Computed values

formula	symmetry	case	functional	remark	highest phonon wavenumber at q = 0 (without LO–TO splitting) [cm^-1]	experiment
rocksalt cesium bromide	-	pressure: 3 GPa	PBE	without LO-TO splitting	98	CsBr (Pm-3m) at ambient pressure: highest zone-centre phonon 76.39 cm⁻¹ (measured phonon dispersion)
MgGeN$_{2}$ (magnesium germanium nitride)	R3m	+0.75% (0001) biaxial strain	PBEsol	without LO-TO splitting	812	-
rock-salt YS	Fm-3m	on the lattice of ErS	PBE	without LO-TO splitting	269	-
LaAlO3	I4/mcm	-	PBEsol	without LO-TO splitting	756	-
Au$_{4}$C$_{3}$	R$\bar{3}$m	-	LDA	without LO-TO splitting	618	-
Cd$_{3}$SeTe$_{2}$	P3m1	pressure: 3 GPa	bond-order (force field)	without LO-TO splitting	231	-
Sc$_{2}$GeSiO$_{7}$	Cm	-	SevenNet-l3i5 (machine-learned potential)	without LO-TO splitting	1038	-
hexagonal Rb3Sb	P63/mmc	-4.5% uniaxial strain along [1-100]	revPBE+D3	without LO-TO splitting	95	-
ordered W$_{0.5}$Mo$_{0.5}$Se$_{2}$	-	atomically thin sheet, +2.4% uniaxial strain along the shortest lattice vector, other dimensions fixed	PET-OMat-S (machine-learned potential)	without LO-TO splitting	329	-
FePtNi$_{6}$	P4/mmm	-	PBEsol	without LO-TO splitting	292	-
HfZrN2	P4/mmm	-	SevenNet-0 (machine-learned potential)	without LO-TO splitting	370	-
Al4TeSeS2	P3m1	at 6 GPa	PET-OMAD-S+D3(BJ) (machine-learned potential)	without LO-TO splitting	510	-
hexagonal close-packed ruthenium	-	(0001)-plane biaxial strain: +1%, cell clamped out of plane	PBEsol	without LO-TO splitting	260	-
Na2FI	R-3m	-	PBEsol	without LO-TO splitting	211	-
MgSnAs$_{2}$	P3m1	-	PET-OMAD-S (machine-learned potential)	without LO-TO splitting	324	-
GaAlPSb	R3m	-1% biaxial strain in the (0001) plane	PBE	without LO-TO splitting	374	-